Crystal; Symmetry; Case; expt.; Theory; Result
barium yttrium silver telluride (BaYAgTe3); #63; gap: HSE06, wavelength: 589, thickness: 500; -; HSE06 (with r²SCAN's spin-orbit coupling added); "calculated band gap with SOC 1.13 eV; calculated offset of the smallest direct gap above the band gap in the presence of spin-orbit interaction 0.36 eV"
BeIBr; #25; temperature: 300, carriers: holes, doping: 19; -; r²SCAN's bands with HSE06's correction to the gap (with spin-orbit coupling); calculated band gap with SOC 3.45 eV
ThH2I2; #164; temperature: 300, carriers: holes, doping: 19; -; derived from HSE06 and from r²SCAN's bands with HSE06's correction to the gap (with spin-orbit coupling); calculated band gap with SOC 2.62 eV
tin(II) chloride fluoride (SnClF); #62; gap: HSE06, wavelength: 532, thickness: 500; -; HSE06, changed by as much as spin-orbit coupling changes PBE's; calculated band gap with SOC 4.20 eV
strontium tin telluride (Sr4SnTe5); #44; gap: HSE06, wavelength: 589, thickness: 500; -; HSE06 (with r²SCAN's spin-orbit coupling added); "calculated band gap with SOC 1.14 eV; calculated offset of the smallest direct gap above the band gap in the presence of spin-orbit interaction 0.00 eV"
lithium mercury telluride (Li2Hg2Te3); #44; temperature: 300, carriers: electrons, doping: 19; -; derived from HSE06 and from r²SCAN's bands with HSE06's correction to the gap (with spin-orbit coupling); calculated band gap with SOC 0.99 eV
Li6BeO4; Pban; temperature: 300, bands: hse06, carriers: holes, doping: 19; -; derived from HSE06 and from r²SCAN's bands fitted to HSE06's (with spin-orbit coupling); calculated band gap with SOC 7.20 eV
scandium oxysulfide (Sc2O2S); #164; temperature: 300, carriers: holes, doping: 19; -; derived from HSE06 and from r²SCAN's bands with HSE06's correction to the gap (with spin-orbit coupling); calculated band gap with SOC 3.16 eV
NBT (NaBiTi2O6); #146; -; NaBiTi2O6 (alloy, R3c): band gap = 3.26 eV (diffuse reflectance); HSE06 hybrid DFT; "calculated band gap with SOC 3.89 eV; energy relative to the most stable decomposition products 16 meV atom⁻¹"
cesium lithium bismuth bromide (Cs2LiBiBr6); #225; temperature: 300, bands: hse06, carriers: holes, doping: 19; -; derived from HSE06 and from r²SCAN's bands fitted to HSE06's (with spin-orbit coupling); calculated band gap with SOC 2.74 eV
MoSeS; P63mc; temperature: 300, bands: hse06, carriers: holes, doping: 19; MoSeS (P3m1): band gap = 1.96 eV (film, 1 layer, 13 K, scanning tunnelling spectroscopy); derived from HSE06+D3 and from r²SCAN's bands fitted to HSE06's (with spin-orbit coupling); calculated band gap with SOC 1.09 eV
ZnBe4Se5; Imm2; temperature: 300, bands: hse06, carriers: holes, doping: 19; -; derived from HSE06 and from r²SCAN's bands fitted to HSE06's (with spin-orbit coupling); calculated band gap with SOC 3.25 eV
SnGe2O6; #162; temperature: 300, carriers: electrons, doping: 19; -; r²SCAN's bands with HSE06's correction to the gap (with spin-orbit coupling); calculated band gap with SOC 3.54 eV
lutetium silver cadmium selenide (LuAgCd3Se5); #156; temperature: 300, bands: hse06, carriers: electrons, doping: 19; -; derived from HSE06 and from r²SCAN's bands fitted to HSE06's (with spin-orbit coupling); calculated band gap with SOC 1.44 eV
KAuS2; C2/m; gap: HSE06, wavelength: 589, thickness: 500; -; HSE06 (with r²SCAN's spin-orbit coupling added); "calculated band gap with SOC 1.53 eV; calculated offset of the smallest direct gap above the band gap in the presence of spin-orbit interaction 0.70 eV"
Ba4ZnSn2WO12; P4/mmm; -; -; HSE06 hybrid DFT; calculated band gap with SOC 2.78 eV